Sn2Co3S2 [R-3m] by LDA -> formation energy from the elements -0.44 eV atom⁻¹
NiCo [R-3m] by PBEsol -> N(E) within ~0.2 eV of E_F 1.089 states/eV per atom, mean Fermi speed 3.439 10⁵ m/s, spin polarisation near the Fermi level -71.05 %, max. atomic spin moment m_s 1.618 Bohr magnetons, energy difference ΔE with respect to the P4/mmm phase 3.41 meV per atom [observed: NiCo (alloy, Fm-3m): ordered moment = 1.8 μB (for Co, neutron diffuse scattering)]
SnSi4C5 [Cm] by PET-OMat-S (machine-learned potential) (remark: without LO-TO splitting) -> highest phonon wavenumber at q = 0 (without LO–TO splitting) 844 cm-1
Al2PtHf6 [P-62m] by rSCAN -> mean atomic volume 20.0 Å3/atom
Be4CsSb3 [P4/mmm] by mBEEF -> theoretical energy band gap 0.00 eV
Cu3CS4 [I-42m], -0.5% uniaxial strain along [001] by HSE06 -> energy relative to the unstrained structure 0.058 meV per atom, uniaxial stress (tension positive) -0.348 GPa
TiTa4Hf3Si4 [Amm2], -1% biaxial strain in the (001) plane by PBEsol -> N(E) within ~0.4 eV of E_F 0.534 states/eV per atom, energy relative to the unstrained structure 3.943 meV per atom, avg. in-plane stress (+ = tension) -3.932 GPa
TeSe3O8 [Pm], +1% uniaxial strain along [010] by rev-vdW-DF2 -> mean atomic volume 14.5 Å3/atom